- orthorhombic zirconium monoboride (No. 62): PBEsol calculated band-gap energy 0.00 eV [lab value: ZrB (cubic, Fm-3m): band gap 0 eV (a metal, no gap)]
- rhombohedral dimanganese trisulfide (No. 167), at 6 GPa: PBEsol mean atomic volume 13.7 Å3/atom
- ScZn3AlO6 (R3m), at 4.5 GPa: M08-SO calculated band-gap energy 6.70 eV
- orthorhombic Ti2Ta2CoAl7 (No. 44): PET-OMat-S (machine-learned potential) bulk modulus B 126 GPa
- hexagonal YNi4B (No. 191): r2SCAN a-axis length 4.950 angstrom, unit cell dimension c 6.880 angstrom, density ρ 7.607 g/cc, average nearest-neighbor distance ⟨d_NN⟩ 2.236 angstrom, shortest B–neighbor distance in the first coordination shell 2.023 angstrom, first-shell B bond distance (max.) 2.023 angstrom
- HfTiSe4 (C2): BEEF-vdW (remark: doubtful: it includes the strain energy of another functional's geometry) total-energy difference E − E(ordered C2/m) -0.938 meV per atom
- tetragonal Hf2TaTiCr8 (No. 115): AM05 mean atomic volume 13.6 Å3/atom
- tetragonal Cr2CoGe (No. 123): PBEsol lowest zone-centre optic mode frequency (negative when imaginary) 128.4 cm^-1
- hexagonal MnNiSi (No. 194), at 3 GPa: r2SCAN (remark: doubtful) orbital moment of the most magnetic element 0.004 μB
- triclinic C14H12O8S4 (No. 2): HSE06+D3 first-shell C bond distance (max.) 1.484 angstrom
- orthorhombic LuAuOS (No. 67): SevenNet-0 (machine-learned potential) formation enthalpy -1.93 eV/atom
- orthorhombic inverse perovskite Ca3SiO (No. 62): SOGGA mean atomic volume 20.2 Å3/atom [lab value: volume 20.98 Å³/atom (diffraction)]